Simulation summary

Within LDA+U, trigonal VInCsCl₆ [P312] (parallel (FM) spin order) is found to have a maximum site-projected spin moment of 2.376 μB.
Within r2SCAN, orthorhombic Ir₅Cr [Cmmm] (two-up, one-down spin sequence) is found to have a maximum site-projected spin moment of 2.408 μB.
Within HSE06, cubic Cr₂FeS₄ [Fd3̄m] (uniaxial [001] strain of +1%) is found to have a maximum site-projected spin moment of 3.384 μB. Measurements on unstrained Cr2FeS4 (Fd-3m) find an ordered moment of 4.2 μB (powder, for Fe, neutron diffraction).
A two-dimensional structure of VOCl (strained +2.4% along both in-plane axes) was studied in r2SCAN, where its maximum site-projected spin moment equals 1.883 μB, its strain energy equals 10.53 meV/atom and its average in-plane stress (tensile positive) equals 3.496 N/m.
monoclinic CrSO₄ [C2/c] was studied in vdW-DF-cx, where its maximum site-projected spin moment equals 3.739 μB.
Mn3NbZn8 [P3m1] (at 5 GPa) was studied in vdW-DF2 (remark: doubtful: the result may owe much to the strain of another method's geometry), where its maximum site-projected spin moment equals 3.356 μB.
MnO [Cm] (at 8 GPa) was studied in N12, where its maximum site-projected spin moment equals 3.983 μB. Measurements on MnO (rock-salt, Fm-3m) at ambient pressure find an ordered moment of 4.7 μB (for Mn).
Within PBEsol, KCuPS4 [I-4] (remark: doubtful: the smearing may have much effect on the result) is found to have a maximum site-projected spin moment of 0.266 μB.